SiCl4 in I-43m, at 1 GPa
functional: TASK
calculated VBM–CBM gap: 7.82 eV

antifluorite Rb2O
functional: optB88-vdW
average volume per atom: 26.0 Å3/atom
lab value: volume = 25.52 Å³/atom (diffraction)

Sc6In2BN in #123
functional: GGA-PBEsol
min. optical phonon freq. at Γ (imag. as negative): 98.92 1/cm

V2PdCu in #123
functional: HSE06 hybrid DFT
c13: 133.5 GPa
c33: 315.4 GPa
c44: 112.1 GPa
VRH Poisson's ratio: 0.334

Sr2Cu2SiGe5 in Amm2
functional: GGA-PBEsol
average volume per atom: 19.2 Å3/atom

Bi2RuAlO6 in #148, under biaxial strain of +0.5% in the (0001) plane
functional: revTPSS
calculated VBM–CBM gap: 0.00 eV

C2H4Sb4 in #9, pressurized to 4.5 GPa
functional: r²SCAN+D3(BJ)
density: 5.619 g/cc
mean nearest-neighbour distance: 1.668 Å
longest Sb bond length in the first coordination shell: 2.873 Å
volumetric change: -23.73 %

Cs2RbIrO6 in Fm-3m
functional: rev-vdW-DF2
calculated VBM–CBM gap: 0.48 eV

VSn4S6Se4 in #156
functional: LDA (VWN)
magnetic moment per atom: 0.07 μB/atom

kotulskite (PdTe) in P63/mmc, +3.38% shear strain between [1-100] and [0001]
functional: PBEsol+DMFT
highest long-lived on-site d-electron moment in the paramagnetic (PM) phase: 0.031 μB
largest unscreened (instantaneous) d-shell local moment: 0.747 μB
quasiparticle mass renormalisation: 1.031

BaLi4As2 in #166
functional: HSEsol
calculated minimum direct band gap: 1.744 eV

NaGaTe2 in #115, under biaxial strain of +1% in the (001) plane
functional: r2SCAN meta-GGA
median energy of optical transitions: 4.587 eV
E_strain: 1.042 meV atom⁻¹
average in-plane stress (tensile positive): 0.532 GPa

NbPd2 in Immm, at 12 GPa
functional: HSE12s
calculated VBM–CBM gap: 0.00 eV

C4H12AuN2O6 in C2/c
functional: r²SCAN+D3(BJ)
ΔHf: -0.60 eV atom⁻¹

Sn2CrTe2F2 in #115, (001) in-plane biaxial strain of +4.5%, no out-of-plane cell relaxation
functional: PBEsol+DMFT
remark: not the ground state
highest long-lived on-site d-electron moment in the paramagnetic (PM) phase: 4.454 μB
largest unscreened (instantaneous) d-shell local moment: 4.529 μB

Pb2ZrSnO6 in #25
functional: r2SCAN meta-GGA
calculated minimum direct band gap: 3.261 eV

ordered Mg0.2Cd0.8S0.2Se0.8 in #160
functional: r2SCAN meta-GGA
density: 4.938 g/cc
mean nearest-neighbour distance: 2.597 Å
unit cell dimension a: 4.276 Å
lattice parameter c: 52.36 Å
mean bond length between the Cd site and its 4 nearest neighbours: 2.628 Å

α-Zn2V2O7 in C2/c, at 4.5 GPa
functional: vdW-DF-cx
mh* (harmonic average over directions): 2.342 m_0

Nb4Ru5Ag in #12
functional: HISS
calculated VBM–CBM gap: 0.00 eV

CoSnO3 in R-3, -2% uniaxial strain along [0001]
functional: DFT-LDA
magnetic moment per atom: 0.60 μB/atom

fluorite-type SiO2
functional: GW (G0W0@HSE06)
calculated VBM–CBM gap: 4.00 eV
lab value: SiO2 (phase not stated): band gap = 8.8 eV (approximate value)

NbGeC2 in #156
functional: MACE-MPA-0 (machine-learned potential)
average volume per atom: 13.2 Å3/atom

C6H4FNO2 in #2, pressurized to 1.5 GPa
functional: HSE06+D3
unit cell dimension a: 3.588 Å
b lattice parameter: 5.484 Å
lattice parameter c: 13.63 Å
density: 1.782 g/cc
mean nearest-neighbour distance: 1.165 Å
mean distance between the F site and its first-shell neighbors: 1.344 Å

AgSnBi2Te4 in P2/m, at 2 GPa
functional: PET-MAD-S 1.6 (machine-learned potential)
average volume per atom: 30.2 Å3/atom

Ba4Hf3Se10 in #139, fixed Ba4Hf3S10 cell
functional: GGA-PBEsol
N(E) within ~0.4 eV of EF: 0.145 states/eV per atom

ordered InAl0.5Ga0.5Se3 in #1, +1.5% strain applied along the [001] axis
functional: HSE06 hybrid DFT
calculated minimum direct band gap: 1.998 eV

MgGeO3 in #61, under biaxial strain of -0.75% in the (001) plane
functional: GGA-PBEsol
remark: doubtful
mh* (harmonic average over directions): 6.134 m_0

ordered Mg0.5Zn0.5O in #59
functional: r2SCAN meta-GGA
calculated minimum direct band gap: 3.609 eV
lab value: Mg0.5Zn0.5O (alloy, P63mc): band gap = 4.5 eV (film)

Y3AuIn5 in #189
functional: DFT-LDA
remark: doubtful: it includes the strain energy of another functional's geometry
ΔHf: -0.65 eV atom⁻¹

InAlTeSe2 in #8, fixed InAlTeS2 cell
functional: HSE12s
calculated VBM–CBM gap: 1.19 eV

Mn16GaGe in #12
functional: r²SCAN+rVV10
N(E) within ~0.4 eV of EF: 1.109 states/eV per atom

BaAg2 in #191
functional: HSE06 hybrid DFT
average volume per atom: 30.6 Å3/atom
lab value: BaAg2 (Imma): volume = 27.99 Å³/atom (293 K, diffraction)